DFT results

| compound | space group | case | functional | volume [Å³ per atom] | observed |
|---|---|---|---|---|---|
| Hf2KLuO6 | P21/m | - | PBE | 13.2 | - |
| Li4SnS4 (lithium orthothiostannate) | I-42m | - | r2SCAN | 21.5 | - |
| Se4Ti5 | I4/m | - | r2SCAN | 18.2 | - |
| C2CoCr4Mn | Pmn21 | - | PBE | 9.5 | - |
| RbAsO2 (rubidium metaarsenite) | Pbcm | - | r2SCAN+rVV10 | 19.0 | volume = 19.13 Å³/atom (diffraction) |
| BeCO3 (beryllium carbonate) | I-4 | - | r2SCAN | 11.6 | - |
| Cl2I4Rb2Sn | I4/mmm | - | r2SCAN | 39.7 | - |
| Si4(NH3)NH4Br7 | P1 | no spin | r2SCAN+D4 | 22.9 | - |
| CuKTe3Zr | Cmcm | - | PBE | 30.4 | - |
| rock-salt LaSb | Fm-3m | - | r2SCAN+rVV10 | 34.8 | volume = 33.93 Å³/atom (diffraction) |
| Br9Cs3Mo2 | R3m | - | r2SCAN+rVV10 | 33.3 | Br9Cs3Mo2 (P63/mmc): volume = 33.18 Å³/atom (diffraction) |
| Np2Se4S | P21/m | - | r2SCAN | 23.2 | - |
| C28Cl6OP10 | P1 | no spin | r2SCAN+rVV10 | 15.1 | - |
| Li4O3 | R-3m | - | r2SCAN | 8.6 | - |
| CrCsF4 | P-62m | - | PBE | 18.2 | volume = 17.28 Å³/atom (293 K, diffraction) |
| Cu4NiO5 | Pmmn | - | r2SCAN | 10.0 | - |